First-principles data

| crystal | space group | method | result | measured |
|---|---|---|---|---|
| Sc3CrO6 | R-3 | r²SCAN0 | computed electronic band gap 6.52 eV | - |
| Ba3Tb2P4S16 | Pbcn | RPBE | volume 27.9 A^3/atom | volume = 24.74 Å³/atom (293 K, diffraction) |
| La5Ge3 | P63/mcm | BLYP | unit-cell edge length a 9.129 Å; unit cell dimension c 7.182 Å | a = 8.96, c = 6.8 Å (hexagonal) |
| Sn2P2Se6 | P21/c | PBE0 | volume 27.0 A^3/atom | volume = 25.25 Å³/atom (diffraction) |
| LiNb3O8 | P21/c | PBE0 | E_f -2.74 eV atom⁻¹ | - |
| ScNi2 | Fd-3m | revPBE+D3 | net spin moment 0.00 μ_B/atom | - |
| B2 NiGa | Pm-3m | RPBE | unit-cell edge length a 2.945 Å | a = 2.896 Å |
| K2CuNbS4 | Fddd | optB88-vdW | E_f -1.17 eV atom⁻¹ | - |